| Crystal | Symmetry | Case | experiment | Method | Remark | Result |
|---|---|---|---|---|---|---|
| LaCuSb2 | P4/nmm | nonmagnetic calculation | - | r2SCAN | - | incompressibility 70 GPa |
| Fe7Ti9O24 | P1 | - | - | r2SCAN+U+rVV10 | the magnetic order is undecided | maximum local moment m_max 3.41 μB; saturation magnetic polarisation Js 0.00 T; lowest energy among non-FM spin configurations, referenced to FM -3 meV per magnetic atom |
| Zr2V2MnAl | Cmcm | - | - | r2SCAN | - | crystallographic density Dx 5.89 g/cm3; energy relative to competing phases 45 meV atom⁻¹; atomization energy per atom 4.82 eV atom⁻¹; DOS at the Fermi level 0.88 per eV per atom |
| Li2MnF4 | Cmmm | - | - | PBE | - | E_form -2.7 eV atom⁻¹ |
| Li3LaBi2 | P-3m1 | - | volume = 24.06 Å³/atom (200 K, diffraction) | r2SCAN+rVV10 | - | cell volume per atom 24 A^3/atom |
| Ba4NBr4F | I222 | - | - | r2SCAN+rVV10 | - | crystallographic density Dx 4.73 g/cm3; energy relative to competing phases 6 meV atom⁻¹; atomization energy per atom 4.45 eV atom⁻¹ |
| Na2PdC2 | P4/mmm | - | - | r2SCAN | - | E_form 0.0 eV atom⁻¹ |
| BaBi2O4 | P63/mmc | - | - | r2SCANh | - | theoretical Eg^dir 3.79 eV; crystallographic density Dx 7.20 g/cm3; energy relative to competing phases 126 meV atom⁻¹ |